Calculated properties

Na$_{2}$CaO$_{2}$ (sodium calcium oxide) (I$\bar{4}$2d, tetragonal) by r2SCAN → volume per atom 16.1 A^3/atom
HfSn2O6 (P21/c) by r2SCAN+rVV10 → E$_{form}$ -2.57 eV/atom
Co3Si (P63/mmc), double counting: fixed, bands: pbesol, kelvin: 600 by PBEsol+DMFT at 600 K with a fixed double counting, paramagnetic → DMFT spectral gap in the paramagnetic state 0.0 eV, mass renormalisation factor within DMFT 1.65, γ per formula unit (DMFT) 23.6 mJ/(mol K²), DMFT long-time local moment along one axis in the paramagnetic state, maximum over sites 0.36 Bohr magnetons, largest instantaneous local magnetic moment along one axis from DMFT 1.46 Bohr magnetons [expt.: Co3Si (phase not stated): band gap 0 eV (metallic, no gap)]
NbO$_{2}$F (Pc, monoclinic) by r2SCAN → volume per atom 14.9 A^3/atom
intermetallic Cr$_{6}$PdGa$_{4}$ (I4/mmm, tetragonal), (001)-oriented surface by r2SCAN → E$_{vac}$ − E$_{F}$ 4.09 eV
PtWSe$_{3}$ (platinum tungsten selenide) (P312, trigonal) by r2SCAN+rVV10 → D$_{calc}$ 9.80 g/cm³, energy relative to competing phases 47 meV/atom, cohesive energy of the solid 5.00 eV/atom, density of states at the Fermi energy 0.22 per eV per atom
MgScGaO4 (Imma) by r2SCAN+U → E$_{form}$ -3.02 eV/atom
ThMnAl (Imma), (001) surface by r2SCAN → E$_{vac}$ − E$_{F}$ 3.32 eV
Sb2S3 (Cmc21) by r2SCAN+rVV10 → volume per atom 25.4 A^3/atom [expt.: Sb2S3 (Pnma): volume 24.33 Å³/atom (225 K, diffraction)]
intermetallic WCu$_{3}$ (P1, triclinic) by r2SCAN → E$_{form}$ 0.06 eV/atom
ZrNbO$_{4}$ (zirconium niobium oxide) (P$\bar{4}$2$_{1}$m, tetragonal) by r2SCAN → calculated lowest direct bandgap 0.80 eV, calculated energy gap including spin-orbit interaction 0.80 eV
MoNi$_{3}$As$_{3}$ (molybdenum nickel arsenide) (P1, triclinic) by r2SCAN+rVV10 → volume per atom 13.9 A^3/atom
V$_{4}$Zn$_{2}$N (vanadium zinc nitride) (Fd$\bar{3}$m, cubic) by r2SCAN → volume per atom 11.9 A^3/atom
Lu$_{4}$Zr$_{2}$MnCo$_{9}$Si$_{2}$ (P$\bar{3}$m1, trigonal) by r2SCAN → modulus of elasticity in shear 68 GPa, modulus of elasticity 174 GPa
K$_{7}$Ba$_{2}$Ta$_{3}$Se$_{15}$ (potassium barium tantalum selenide) (P2$_{1}$, monoclinic) by HSE06 → calculated lowest direct bandgap 0.68 eV, calculated energy gap including spin-orbit interaction 0.48 eV
CaPt$_{3}$P$_{2}$F$_{2}$ (C2/m, monoclinic) by r2SCAN → volume per atom 15.9 A^3/atom